DFT (PBEsol) predicts that monoclinic MnNaO2 [No. 13] (-0.8% biaxial strain in the (010) plane) has a maximum spin magnetic moment on a single atom of 3.422 μB, a strain energy per atom of 1.140 meV/atom and a mean in-plane normal stress in the tension-positive convention of -1.883 GPa. In the lab, unstrained MnNaO2 (C2/m) shows an ordered moment of 2.92 μB (for Mn).
DFT (PBE) predicts that a two-dimensional crystal of NiClI has a maximum spin magnetic moment on a single atom of 1.333 μB.
r2SCAN meta-GGA gives tetragonal Ga2FeS4 [No. 111] (remark: not the ground state) a maximum spin magnetic moment on a single atom of 3.196 μB.
HSEsol gives rhombohedral FeAlBi2O6 [No. 146] (-3% uniaxial strain along [0001]) (remark: not the ground state) a maximum spin magnetic moment on a single atom of 4.183 μB.
r2SCAN meta-GGA gives monoclinic MnCr3Zn2O8 [No. 12] a maximum spin magnetic moment on a single atom of 3.760 μB.
DFT (PBEsol) predicts that trigonal Cu2NiCo2 [No. 156] (+0.75% uniaxial strain along [0001]) has a maximum spin magnetic moment on a single atom of 1.622 μB and an axial stress under uniaxial loading (tensile positive) of 2.293 GPa.
PBE+U gives orthorhombic Sn2FeK2O6 [No. 20] a maximum spin magnetic moment on a single atom of 3.720 μB.
DFT (PBEsol) predicts that monoclinic ordered MnSe0.5Te0.5 [No. 10] (+3% uniaxial strain along [001]) has a maximum spin magnetic moment on a single atom of 4.268 μB.
DFT-LDA predicts that TaTiO4 [P-421m] has a maximum spin magnetic moment on a single atom of 0.232 μB.
r2SCAN meta-GGA gives monoclinic Mo2MnRbO8 [No. 12] a maximum spin magnetic moment on a single atom of 3.690 μB.
r2SCAN meta-GGA predicts that tetragonal PrOCl [No. 129] has a maximum spin magnetic moment on a single atom of 1.848 μB.
PBE+U gives monoclinic V2TlK5O7 [No. 7] a maximum spin magnetic moment on a single atom of 0.990 μB.
DFT (PBEsol) gives FeRhNi2 [R-3m] (remark: doubtful) a maximum spin magnetic moment on a single atom of 2.587 μB.
PW91 gives VCr2AlO6 [R3] (+1% biaxial strain in the (0001) plane) (remark: not the ground state) a maximum spin magnetic moment on a single atom of 2.905 μB.
HSE06 hybrid DFT gives cubic MoMnBa2O6 [No. 225] (+4.5% biaxial strain in the (001) plane, other dimensions held) a maximum spin magnetic moment on a single atom of 4.530 μB. As measured, unstrained MoMnBa2O6 (cubic rock-salt-ordered double perovskite, Fm-3m) has an ordered moment of 4.04 μB (powder, for Mn, neutron diffraction).
DFT (PBEsol) predicts that cubic TiAgCs2F6 [No. 225] (on the lattice of Rb2AgTiF6) has a maximum spin magnetic moment on a single atom of 0.884 μB.
DFT (PBE) gives monoclinic Co2Rh3La8C12 [No. 12] a maximum spin magnetic moment on a single atom of 0.000 μB.
PBE+U gives orthorhombic Fe2Li2F7 [No. 44] a maximum spin magnetic moment on a single atom of 4.430 μB.
PBE+U predicts that trigonal Nb2NiSr3O9 [No. 164] has a maximum spin magnetic moment on a single atom of 1.790 μB.
DFT (PBE) predicts that orthorhombic GaFeK2As2 [No. 64] has a maximum spin magnetic moment on a single atom of 2.750 μB.
r2SCAN meta-GGA predicts that monoclinic Fe4Bi2O9 [No. 14] has a maximum spin magnetic moment on a single atom of 4.090 μB. As measured, Fe4Bi2O9 (Pbam) has an ordered moment of 3.52 μB (single crystal, for Fe, 15 K, single-crystal neutron diffraction).
HSE03 predicts that tetragonal NbFeSr2O6 [No. 123] has a maximum spin magnetic moment on a single atom of 4.220 μB.
HSE06 hybrid DFT predicts that monoclinic MnCl2 [No. 12] (-3% biaxial strain in the (001) plane, other dimensions held) has a maximum spin magnetic moment on a single atom of 4.448 μB.
DFT (PBE) gives rhombohedral CeO [No. 160] (remark: not the ground state) a maximum spin magnetic moment on a single atom of 1.073 μB.
DFT (PBE) predicts that LaCo2As4 [Fddd] has a maximum spin magnetic moment on a single atom of 0.510 μB.
DFT (PBE) gives tetragonal TaFePb2O6 [No. 123] (on the lattice of Ba2FeTaO6) a maximum spin magnetic moment on a single atom of 3.629 μB. Experiment gives unstrained TaFePb2O6 (alloy, R3m) an ordered moment of 3.08 μB (for Fe, 10 K, neutron powder diffraction).
HSE06 hybrid DFT predicts that monoclinic HfCrCuSe4 [No. 10] (-2% uniaxial strain along [001]) has a maximum spin magnetic moment on a single atom of 3.113 μB.
PBE+U predicts that tetragonal OsCr2O6 [No. 136] has a maximum spin magnetic moment on a single atom of 2.890 μB.
DFT (PBEsol) gives KNaFeF4 [I4mm] (at 9 GPa) a maximum spin magnetic moment on a single atom of 3.201 μB.
vdW-DF-C09 gives orthorhombic Cr2GeO4F2 [No. 62] (on the lattice of V2GeO4F2) a maximum spin magnetic moment on a single atom of 2.763 μB.
r2SCAN meta-GGA gives Ni4TiSnO8 [F-43m] (remark: not the ground state) a maximum spin magnetic moment on a single atom of 1.635 μB.
DFT (PBE) gives cubic Cr2TaZr3 [No. 227] a maximum spin magnetic moment on a single atom of 0.000 μB.